DFT results

With PBEsol, we obtain for HgAl3 (No. 187) a volume per atom of 18 Å³ per atom.
With PBE, we obtain for In2GaPAs2 (No. 71) (at a pressure of 2 GPa) a volume per atom of 21 Å³ per atom.
Calculations on VNbC2 (No. 187) (-3% (0001) biaxial strain) with PBEsol yield a volume per atom of 10 Å³ per atom.
With PET-OMAD-S (machine-learned potential), we obtain for CuIn (P4/mmm) (started as Cmmm) a volume per atom of 17 Å³ per atom.
With PBEsol, we obtain for Al3GaN4 (Pm-3m) (at 9 GPa) a volume per atom of 8 Å³ per atom.
Calculations on WO3 (No. 113) (at a pressure of 8 GPa) with PBEsol yield a volume per atom of 13 Å³ per atom. When WO3 (P21/c) at ambient pressure is measured, the volume is 13.22 Å³/atom (diffraction).
With PBE, we obtain for Li2PdH4 (No. 139) a volume per atom of 9 Å³ per atom.
With PET-OMat-S+D3(BJ) (machine-learned potential), we obtain for In3Ga5Te3Se5 (No. 156) (+3% (0001) biaxial strain) a volume per atom of 29 Å³ per atom.